- La2ScFeO6 (space group R-3): PET-OMat-S (machine-learned potential) min. optical phonon freq. at Γ (imag. as negative) 33.29 cm^-1
- K2ReF4Cl2 (space group P4/mmm), under an applied pressure of 1.5 GPa: vdW-DF-cx (remark: doubtful) DOS within ~0.2 eV of EF 0.425 states/eV per atom
- ordered Sc0.5In0.5N (space group R-3m): SCAN calculated min. direct gap 2.764 eV
- lithium lanthanum cadmium arsenide LiLaCdAs2 (space group Pmmm), under an applied pressure of 5 GPa: SevenNet-0 (machine-learned potential) (remark: doubtful: it relaxed to a cell whose proportions differ from the given one's by over 8%) mean atomic volume 21 Å^3/atom
- rocksalt titanium(IV) carbide, under an applied pressure of 2 GPa: DFT-r2SCAN lattice constant a 4.322 Å, mass density 4.926 g/cm3, nearest-neighbor distance averaged over all atoms 2.161 Å, shortest bond length from C to its first coordination sphere 2.161 Å, distance from C to its farthest first-shell neighbor 2.161 Å, ΔV/V0 -0.753 %; vs experiment: TiC (Fm-3m) at ambient pressure: a = 4.32 Å; TiC (face centered cubic, Fm-3m) at ambient pressure: density 4.92 g/cm³
- ordered Ge0.5Si0.5P (space group P3m1), under an applied pressure of 1 GPa: rVV10 mean atomic volume 23 Å^3/atom
- manganese zirconium lead oxide Mn2ZrPbO6 (space group R3): DFT-PBEsol mean atomic volume 12 Å^3/atom
- gallium monotelluride (space group R3m): PBE+D3(BJ) mean atomic volume 30 Å^3/atom; vs experiment: GaTe (C2/m): volume 29.94 Å³/atom (diffraction)
- SnSi4C3Ge2 (space group P3m1): DFT-r2SCAN DOS within ~0.2 eV of EF 0.124 states/eV per atom
- ordered In0.75Al0.125Ga0.125Se (space group Amm2): DFT-r2SCAN calculated min. direct gap 0.711 eV
- Nb3TiC3Si (space group P3m1): MACE-MPA-0 (machine-learned potential) C44 144.9 GPa, Hill-averaged Poisson ratio 0.273, vL (polycrystal) 7.660 km s⁻¹, polycrystalline transverse sound velocity 4.280 km s⁻¹, elastic Debye temperature θD 612.8 K
- titanium(III) nitride (space group Fm-3m), lattice parameters set to HfN values: rSCAN C44 141.9 GPa, Hill-averaged Poisson ratio 0.143, vL (polycrystal) 7.568 km s⁻¹, polycrystalline transverse sound velocity 4.883 km s⁻¹, elastic Debye temperature θD 708.0 K; vs experiment: unstrained TiN (Fm-3m): longitudinal speed of sound 9.4 km/s (Brillouin scattering), transverse speed of sound 5.72 km/s (Brillouin scattering), Debye temperature 650 K; unstrained TiN (cubic, Fm-3m): C44 163 GPa, Poisson's ratio 0.19
- Al3PAsSb (space group Imm2): PBE+D3 enthalpy of formation -0.4 eV/atom
- lead calcium cadmium oxide PbCaCd2O4 (space group P4/mmm): SevenNet-0 (machine-learned potential) mean atomic volume 16 Å^3/atom
- H4SnN2F2 (space group C2/m), [001], [010] shear strain component = +2.25%: GW (G0W0@PBE) calculated electronic band gap 5.5 eV
- zinc iron hafnium oxide ZnFe2HfO6 (space group R3): DFT-PBE min. optical phonon freq. at Γ (imag. as negative) 109.6 cm^-1
- intermetallic WNbAl6 (space group P4/mmm): PET-OMat-S (machine-learned potential) bulk modulus B 131 GPa
- Ga3Al3NAs5 (space group Pm): DFT-PBEsol DOS within ~0.4 eV of EF 0.037 states/eV per atom
- iridium hafnium niobium oxide IrHf2NbO8 (space group Cmm2): DFT-PBE (remark: doubtful) me* 0.65 m_0
- nickel(IV) oxide (space group Fd-3m): DFT (LDA) calculated electronic band gap 1.1 eV
- Rb2Sn2O5 (space group P4/mmm): SevenNet-0 (machine-learned potential) min. optical phonon freq. at Γ (imag. as negative) 81.25 cm^-1
- ordered Si0.5Ge0.25Sn0.25 (space group P-4m2): DFT (LDA) mean atomic volume 24 Å^3/atom
- ordered WS0.75Se1.25 (space group P3m1), +1% (0001) biaxial strain: rev-vdW-DF2 harmonic average of the effective mass of holes over crystal directions 0.790 m_0, strain energy Es 2.851 meV/atom, mean in-plane normal stress in the tension-positive convention 2.404 GPa
- CuCoSeTe, sheet, on the lattice of FeCoSeTe: DFT (LDA) DOS within ~0.2 eV of EF 1.005 states/eV per atom, spin polarization near the Fermi level -41.57 %, max. atomic spin moment ms 1.471 Bohr magnetons